CaHI, isolated sheet by r2SCAN → theoretical largest energy gap near the Fermi level 4.343 eV, theoretical occupied-unoccupied gap 4.343 eV
H<sub>2</sub>Cd<sub>2</sub>SO<sub>6</sub> (C2/c) by AM05 → theoretical largest energy gap near the Fermi level 2.841 eV, theoretical occupied-unoccupied gap 2.841 eV
Cd<sub>5</sub>HgSe<sub>4</sub>Te<sub>2</sub> (Cm), Te-site Bi (next to 3 Cd and 1 Hg), 1 in 6 by HSE06 → theoretical largest energy gap near the Fermi level 0.260 eV, theoretical occupied-unoccupied gap 0.000 eV
Pb<sub>5</sub>SSe<sub>2</sub>Te<sub>2</sub> (Cm), Pb-site Sn (next to 2 S, 1 Se and 3 Te), 1 in 15 by r2SCAN (remark: doubtful: the k-mesh, or the interpolation on it, may be too coarse) → theoretical largest energy gap near the Fermi level 0.966 eV, theoretical occupied-unoccupied gap 0.966 eV
monoclinic Gd<sub>2</sub>O<sub>3</sub>, O-site H (site 3 of 5), 1 in 18 by r2SCAN → theoretical largest energy gap near the Fermi level 3.454 eV, theoretical occupied-unoccupied gap 0.222 eV [expt.: Gd2O3 (C2/m): optical gap 5.1 eV (roughly, at an unstated temperature, by electron energy-loss spectroscopy, on a thinned polycrystal)]
Sr2AgAuO4 (C2/m), Ca substituting for Sr, 1 in 6 by HSE06 → theoretical largest energy gap near the Fermi level 2.601 eV, theoretical occupied-unoccupied gap 2.601 eV
hexagonal ZnTiO<sub>3</sub> by MS1 → theoretical largest energy gap near the Fermi level 3.473 eV, theoretical occupied-unoccupied gap 3.473 eV [expt.: band gap 3.06 eV]
In<sub>3</sub>GaAs<sub>4</sub> (Cm) by HISS → theoretical largest energy gap near the Fermi level 0.743 eV, theoretical occupied-unoccupied gap 0.743 eV [expt.: In0.75Ga0.25As (alloy, F-43m): band gap 0.57 eV (12 K, band-to-band photoluminescence peak)]
O1-NiO2 (P-3m1), Ge substituting for Ni, 1 in 9 by DD-r²SCANH → theoretical largest energy gap near the Fermi level 1.967 eV, theoretical occupied-unoccupied gap 1.967 eV
Ga5AlN5As (P3) by DD-RSH-CAM+SOC → theoretical largest energy gap near the Fermi level 2.586 eV, theoretical occupied-unoccupied gap 2.586 eV
stannite Cu2ZnGeS4 (I-42m), B substituting for Ge, 1 in 4 by HSE06 → theoretical largest energy gap near the Fermi level 1.800 eV, theoretical occupied-unoccupied gap 0.000 eV [expt.: undoped Cu2ZnGeS4 (stannite, I-42m): band gap 2.25 eV (300 K, direct)]
Ga<sub>4</sub>P<sub>3</sub>As (Cmc2<sub>1</sub>), As-site Si, 1 in 4 by r2SCAN → theoretical largest energy gap near the Fermi level 1.300 eV, theoretical occupied-unoccupied gap 0.000 eV [expt.: GaP0.75As0.25 (alloy, F-43m): band gap 2.12 eV (300 K, indirect, single-crystal epitaxial film, optical measurement)]
1T-TiS<sub>2</sub> by HSE06+D3(BJ) → theoretical largest energy gap near the Fermi level 0.464 eV, theoretical occupied-unoccupied gap 0.464 eV [expt.: optical gap 0.7 eV (C6 (CdI2 type), 298 K, near-stoichiometric, slightly Ti-rich)]
SnSb<sub>2</sub>Te<sub>4</sub> (R-3m) by LDA → theoretical largest energy gap near the Fermi level 0.211 eV, theoretical occupied-unoccupied gap 0.211 eV
Ba<sub>2</sub>OFAt (C2/m), Ba-site Na (5-fold site), 1 in 12 by r²SCAN0 → theoretical largest energy gap near the Fermi level 2.475 eV, theoretical occupied-unoccupied gap 2.160 eV, M<sub>tot</sub> per cell 1 μ_B, maximum atom-resolved spin moment 0.554 μ_B
Cd<sub>3</sub>STe<sub>2</sub> (P3m1) by MS1 → theoretical largest energy gap near the Fermi level 0.461 eV, theoretical occupied-unoccupied gap 0.461 eV